Calculated properties

When brucite magnesium hydroxide (P-3m1, No. 164) is calculated with PBE+D3, the electronic permittivity is 2.66. In the lab, Mg(OH)2 (P-3m1) shows an electronic permittivity of 2.5 (brucite, single crystal, along c, square of measured refractive index).

When rhombohedral cesium germanium iodide is calculated with HSE06+D3, the computed least direct gap is 0.89 eV. In experiments on it, the band gap is 1.6 eV.

When cubic cerium hexaboride (Pm-3m, No. 221) is calculated with vdW-DF-cx, the isotropic shear modulus is 121 GPa, the isotropic Young's modulus is 294 GPa, the isotropic Poisson's ratio is 0.219, the elastic constant C11 is 488 GPa, the elastic constant C12 is 17.2 GPa and the elastic constant C13 is 17.2 GPa. In experiments on CeB6 (Pm-3m), the C11 is 473 GPa (single crystal, 200 K, ultrasonic) and the C12 is 16 GPa (CsCl-type).

We ran PBE0 on Ni31Si12 (P321) and found that its volume is 10.6 Å³ per atom. Experimentally, it has a volume of 11.01 Å³/atom (diffraction).

When orthorhombic potassium chromate (Pnma, No. 62) is calculated with HSE06+D3 (remark: of the electrons alone, at long wavelengths), the refractive index is 1.63 and the birefringence is 0.0179. Experiment gives it a refractive index of 1.74 (rhombic, at 589 nm).

When orthorhombic yttrium barium copper oxide is calculated with r²SCAN, the elastic constant C33 is 163 GPa, the elastic constant C44 is 58.0 GPa and the elastic constant C66 is 97.1 GPa.

When Heusler Pd2HfAl (Fm-3m) is calculated with LDA, the longitudinal speed of sound is 4.32 km/s, the transverse speed of sound is 1.28 km/s and the Debye temperature is 173 K. As measured, it has a Debye temperature of 182 K (polycrystal, calorimetric, T³ term of the low-temperature heat capacity).

When Heusler Rh2MnGe (r2SCAN-optimized structure) is calculated with RPA, the cohesive energy is 4.97 eV per atom.

We ran HSE06, corrected for spin-orbit coupling on zinc-blende boron antimonide and found that its formation energy is 0.30 eV per atom.

We ran HSE06+D3 on monoclinic Na2In2SiS6 (Cc, No. 9) and found that its formation energy is -0.99 eV per atom.

We ran LAK on rhombohedral cobalt titanate (R-3, No. 148) (remark: in its own antiferromagnetic order) and found that its magnetic moment is 0.00 μB per atom.

When Ag4V2O7 (Pbca) is calculated with BLYP (remark: it relaxed far from the starting structure), the formation energy is -1.49 eV per atom.

When β-Ag8SnSe6 is calculated with HSE06 (remark: it relaxed far from the starting structure), the lattice constant a is 8.055 Å, the lattice constant b is 7.920 Å and the lattice constant c is 11.133 Å. In the lab, it shows a = 11.07 Å (β', 298 K, on the paper's own axes).

We ran revPBE on K2Sn2S5 (C2/c) and found that its lattice constant a is 11.355 Å, its lattice constant b is 8.292 Å, its lattice constant c is 11.864 Å and its cell angle β is 108.18 degrees.

When chalcopyrite-type zinc germanium phosphide is calculated with r²SCANh (remark: without LO-TO splitting), the highest zone-center phonon is 403 cm⁻¹. Experimentally, ZnGeP2 (I-42d) has a highest zone-centre phonon of 399 cm⁻¹ (optical phonon spectroscopy).

We ran G0W0@PBE on beta-Ga2Se3 (Cc) (on the r2SCAN structure) and found that its computed band gap is 2.20 eV. When Ga2Se3 (Cc) is measured, the band gap is 1.98 eV (β, 300 K, electrical).